DFT (r2SCAN) predicts that triclinic Ba4TeSI2 (P-1) has a density of states within about 0.4 eV of the Fermi level of 0.440 states/eV per atom and an energy relative to the P2/m order of 21.02 meV/atom.
HISS predicts that orthorhombic FeCo2Pd5 (Cmmm) has a magnetic moment of 1.2 μB per atom.
r2SCAN+rVV10 predicts that D1a MoNi4 has a volume of 11 Å³ per atom. Experiment gives it a volume of 11.66 Å³/atom (diffraction).
HSE06+D3 gives OsHBr2Cl4 (C2/m) (-3% biaxial strain in the (100) plane) a lattice constant a of 6.733 Å, a lattice constant b of 10.70 Å, a lattice constant c of 6.223 Å, a density of 3.969 g/cm³, a mean distance to the nearest neighbour of 2.052 Å and a shortest distance from Cl to its first shell of neighbours of 2.270 Å.
SevenNet-l3i5 (machine-learned potential) predicts that monoclinic La2TaNbO8 (C2) has a volume of 14 Å³ per atom.
PET-OMat-S (machine-learned potential) predicts that trigonal NbMoSiC3 (P3m1) (P3m1 order with 36% unlike pairs) has a volume of 13 Å³ per atom.
DFT (r2SCAN) predicts that orthorhombic Cu2ZnSnS4 (CZTS) (Pmn21) (+1.2% biaxial strain in the (010) plane) has a volume of 20 Å³ per atom. When unstrained Cu2ZnSnS4 (I-4) is measured, the volume is 20.02 Å³/atom (293 K, diffraction).
r2SCAN+D3(BJ) gives hexagonal Ga2TeSe (P-6m2) an electron effective mass of 0.13 electron masses.
r2SCAN+D3(BJ) gives triclinic C18H18Br2N2O2 (P-1) a lowest optical phonon at the zone centre (negative if imaginary) of 35.16 cm⁻¹.
TM predicts that tetragonal NbTe4 (niobium tetratelluride) (P4/mcc) (+2.25% uniaxial strain along [001]) has an energy relative to the unstrained cell of 3.630 meV/atom and a uniaxial stress, positive in tension of 1.969 GPa.
HSE03 predicts that tetragonal Fe2AgGa3 (P4/mmm) (remark: doubtful: it relaxed to a cell whose proportions differ from the given one's by over 8%) has a density of states within about 0.2 eV of the Fermi level of 0.285 states/eV per atom, a spin polarisation near the Fermi level of -14.90 % and a largest spin moment on one atom of 2.761 μB.
r2SCANh gives trigonal CdHg3Zn4S8 (P3m1) a computed smallest direct gap of 1.265 eV.
MACE-MPA-0 (machine-learned potential) gives rhombohedral Sn7S5Se2 (R-3m) (at 4 GPa) a volume of 24 Å³ per atom.
rev-vdW-DF2 predicts that C6H8S4 (P1) (at 4 GPa) has an electron effective mass of 2.63 electron masses.
LDA (VWN) predicts that tetragonal PtPdSi2 (P4/mmm) (remark: doubtful: it includes the strain energy of another functional's geometry) has an energy relative to the Fm-3m structure of 22.84 meV/atom.
hybrid DFT (HSE06) predicts that Hf2TaZrS8 (P3m1) has a computed band gap of 0.0 eV.
SCAN predicts that monoclinic HfZr2PtSe8 (P2/m) has a computed band gap of 0.7 eV.
hybrid DFT (HSE06) gives tetragonal HfPt2Ni (I4/mmm) an elastic constant C13 of 180.7 GPa, an elastic constant C33 of 344.9 GPa, an elastic constant C44 of 115.6 GPa, a Poisson's ratio (Hill average) of 0.309, a longitudinal speed of sound in a polycrystal of 4.576 km/s and a transverse speed of sound in a polycrystal of 2.405 km/s.
HSE06+D3(BJ) predicts that W2MoS2Se2Te2 (P3m1) (-1.5% biaxial strain in the (0001) plane) has a computed band gap of 0.2 eV.
DFT-LDA predicts that Cs4PtO4 (C2/m) has a density of states within about 0.2 eV of the Fermi level of 1.271 states/eV per atom.
MS-B86bl predicts that cubic ZrOs2Sn (Fm-3m) (remark: doubtful) has an electron effective mass of 0.57 electron masses.
PBEsol+DMFT gives trigonal Ni2PtAl3 (P3m1) (+0.5% biaxial strain in the (10-10) plane) a largest lasting moment of a d shell in the paramagnet of 0.106 μB, a largest instantaneous moment of a d shell of 0.983 μB and a mass enhancement of the quasiparticles of 1.216.
DFT-LDA predicts that defect pyrochlore lead metastannate (at 6 GPa) has a density of states within about 0.4 eV of the Fermi level of 0.453 states/eV per atom.
DFT (PBEsol) gives NiGe (Pm-3m) a density of states within about 0.2 eV of the Fermi level of 0.491 states/eV per atom, a mean Fermi velocity of 6.434 10⁵ m/s, a shear modulus (Hill average) of 16.54 GPa, a Young's modulus (Hill average) of 47.91 GPa, a Poisson's ratio (Hill average) of 0.448 and a longitudinal speed of sound in a polycrystal of 4.513 km/s.
rMS-RPBEl predicts that monoclinic CoFe (C2/m) (+3% biaxial strain in the (001) plane) has a density of states within about 0.2 eV of the Fermi level of 1.014 states/eV per atom, a mean Fermi velocity of 2.477 10⁵ m/s, a spin polarisation near the Fermi level of -68.18 % and a largest spin moment on one atom of 2.542 μB. Measurements on unstrained CoFe (ordered CsCl type, Pm-3m) find an ordered moment of 3.05 μB (for Fe, approximate).
r2SCAN+D3(BJ) predicts that C6H6INO (P21) (at 1 GPa) (remark: doubtful) has an electron effective mass of 4.16 electron masses.
HSEsol predicts that orthorhombic Ru6Ag6CuNi3 (Fmm2) has a density of states within about 0.4 eV of the Fermi level of 0.597 states/eV per atom.
HISS predicts that Mn3Cu3Se8 (R-3m) (spins up-up-down) (remark: doubtful: the result may owe much to the strain of another method's geometry) has an energy relative to the parallel start of 104.7 meV per Mn atom.
DFT (r2SCAN) predicts that ZrTe2 (R-3m) (remark: doubtful: the average over energy may be far from the value at the Fermi level itself, and can even change the other way) has a density of states within about 0.2 eV of the Fermi level of 0.215 states/eV per atom.
DFT (PBEsol) predicts that tetragonal LiSr2AuO4 (P4/mmm) has a volume of 14 Å³ per atom.
DFT (PBEsol) gives orthorhombic copper germanium selenide (Imm2) a density of states within about 0.2 eV of the Fermi level of 0.156 states/eV per atom.
HISS gives tetragonal MnCuCo4Sn2 (P4/mmm) (+0.75% biaxial strain in the (001) plane) (remark: doubtful: it relaxed to a cell whose proportions differ from the given one's by over 8%) a magnetic moment of 1.4 μB per atom.